{"compound": "Li2AgTaTe4", "space_group": "P-42m", "system": "temperature: 300", "method": "HSE06", "lattice thermal conductivity along c at 300 K by the Boltzmann equation in HSE06 [W/(m K)]": 2.69}
{"compound": "CaPt3O6", "space_group": "Immm", "method": "Boltzmann equation in r2SCAN", "remark": "without scattering by electrons", "ratio of the best direction's lattice thermal conductivity to the worst's at 300 K by the Boltzmann equation in r2SCAN": 5.34, "lattice thermal conductivity in its worst direction at 300 K by the Boltzmann equation in r2SCAN [W/(m K)]": 6.93, "mean lattice thermal conductivity at 300 K by the Boltzmann equation in r2SCAN [W/(m K)]": 18.47}
{"compound": "Li2AlB2", "space_group": "R-3m", "method": "PBEsol with the coupling to phonons", "Sommerfeld coefficient γ [mJ/(mol K²)]": 5.01}
{"compound": "HoVB4", "space_group": "P6/mmm", "method": "r²SCAN", "phonon-limited resistivity at 300 K [μΩ cm]": 11.2}
{"compound": "tungsten trioxide", "space_group": "P6cc", "experiment": "WO3 (P21/c): volume = 13.22 Å³/atom (diffraction)", "method": "HSE06", "volume [Å³ per atom]": 14.2}
{"compound": "VMn7Co4Zn2Ga2", "space_group": "P-42m", "method": "r²SCAN", "shear modulus [GPa]": 72, "Young's modulus [GPa]": 177}
{"compound": "molybdenum trifluoride", "space_group": "R-3c", "system": "temperature: 300", "method": "Boltzmann equation in r2SCAN+U", "remark": "without scattering by spins", "mean lattice thermal conductivity at 300 K by the Boltzmann equation in r2SCAN+U [W/(m K)]": 9.16, "lattice thermal conductivity in r2SCAN+U at 300 K in the worst direction [W/(m K)]": 7.32, "ratio of the lattice thermal conductivity in r2SCAN+U at 300 K in the best direction to that in the worst": 1.8}
{"compound": "GaZr2NbO8", "space_group": "I-42m", "method": "r²SCAN", "largest coupling of a longitudinal thickness vibration [%]": 7.8, "largest longitudinal piezoelectric strain coefficient [pC/N]": 62.6, "largest longitudinal piezoelectric stress coefficient [C/m²]": 2.58, "largest transverse coefficient e31,f of a clamped film [C/m²]": 5.83, "largest longitudinal piezoelectric voltage coefficient [mV m/N]": 117.0, "largest harvesting figure e31,f²/ε [GPa]": 72.0}
{"compound": "NH4In8(PH4)I10", "space_group": "P-4", "method": "r2SCAN+rVV10", "density [g/cm³]": 4.88, "cohesive energy [eV/atom]": 2.63}
{"compound": "sodium metavanadate", "space_group": "R3c", "experiment": "NaVO3 (monoclinic, C2/c): formation enthalpy = -1147 kJ/mol (298 K)", "method": "r2SCAN+rVV10", "formation energy [eV per atom]": -2.48}
{"compound": "perovskite SrVO3(2 1 0) slab", "method": "r²SCAN", "surface energy [J/m²]": 1.21}
{"compound": "SiTeS(0 1 1) slab", "space_group": "I2_12_12_1", "method": "r2SCAN+rVV10", "surface energy [J/m²]": 0.58}